Calculated properties

Compound & Space group & System & Functional & Remark & Result & measured \\
\hline
layered MnLi$_2$O$_3$ & No. 12 & - & DFT (PBEsol) & - & lattice constant a 4.894 Å; unit cell dimension b 8.462 Å; lattice constant c 4.988 Å & a = 4.917, b = 8.507, c = 5.012 Å (6 K, neutron powder diffraction, on the paper's own axes) \\
scandium aluminum antimonide (ScAlSb$_2$) & No. 160 & (11$\bar{2}$0) surface plane, 8.9 Å slab & SCAN & doubtful: the cells may differ in a second way, such as a distortion that only some of them made, so their differences needn't come from the stated change & ionisation energy 5.21 eV & - \\
GeSi$_4$C & No. 156 & (11$\bar{2}$0) surface plane, 7.2 Å slab & DFT (PBEsol) & - & work function φ 4.77 eV & - \\
Pd & Fm-3m & (111) surface, 9.1 Å film & revPBE & - & work function φ 4.95 eV & work function = 5.16 eV (single crystal, (111) face) \\